compound; space group; case; method; volume per atom [Å3/atom]; measured
MgHgZnTe3; P3m1, trigonal; (0001) plane strained biaxially by -4.5%; GGA-PBE; 32; -
Cr3MnTe4; P2/m, monoclinic; -; PET-OMat-S (machine-learned potential); 23; -
CeNi4Al; Cmmm, orthorhombic; -; MACE-MPA-0 (machine-learned potential); 14; -
Fe2As3O10; P21/m; -; PBE+U; 14; -
Ga5AlN6; Cm, monoclinic; -; PET-MAD-S 1.6 (machine-learned potential); 11; -
ordered InP0.6As0.4; R3m, rhombohedral; -; GGA-PBE; 28; -
Mg2CdZnSe4; P4mm; -; RPBE; 22; -
B2 caesium chloride; -; (111) plane strained biaxially by -1.5%; PET-MAD-S 1.6 (machine-learned potential); 35; unstrained CsCl (Pm-3m): volume 34.84 Å³/atom (diffraction)
LiLaTi2O6; P4/mmm; -; PW91; 12; -
chalcopyrite CuGaTe2; I-42d; +1.6% biaxial strain in the (001) plane; r2SCAN+D3(BJ)-ATM; 27; -
zinc(II) sulfide; P3m1, trigonal; (0001) plane strained biaxially by -1.2%; GGA-PBE; 20; unstrained ZnS (8-layer polytype, P63mc): volume 19.71 Å³/atom (diffraction)
MnCuGa2; P4/mmm, tetragonal; -; PET-OMat-S (machine-learned potential); 14; -
Ir2PtPdSi4; Pm, monoclinic; (001) plane strained biaxially by -3.6%; PET-MAD-S 1.6 (machine-learned potential); 14; -
Ce3HfO8; P4/mmm, tetragonal; -; r²SCAN; 13; -
Cd6S3SeTe2; P3m1, trigonal; -1.5% strain applied along the [11-20] axis; Stillinger-Weber (force field); 28; -
ordered Sn0.5Si0.5O2; P2, monoclinic; -; GGA-PBEsol; 14; -
ScInN2; Imma; -; MACE-MPA-0+D3(BJ) (machine-learned potential); 12; -
V2CN; P-3m1, trigonal; -1% strain applied along the [0001] axis; GGA-PBEsol; 9; -
gallium(III) phosphide; R-3m, rhombohedral; (0001) plane strained biaxially by +1.2%; GFN1-xTB (tight binding); 24; unstrained GaP (F-43m): volume 20.24 Å³/atom (diffraction)
CdZn3S2Te2; P-4m2; -1.6% biaxial strain in the (001) plane; Stillinger-Weber (force field); 25; -
MgIr2Al; Fm-3m, cubic; -; r²SCAN; 14; -
Ca2CuSbO4; P4/mmm; -; GGA-PBE; 14; -
SnGe3Si2N8; Pm; +0.8% uniaxial strain along [010]; SevenNet-0 (machine-learned potential); 13; -
MgZnHF3; Cmcm, orthorhombic; -; GGA-PBEsol; 11; -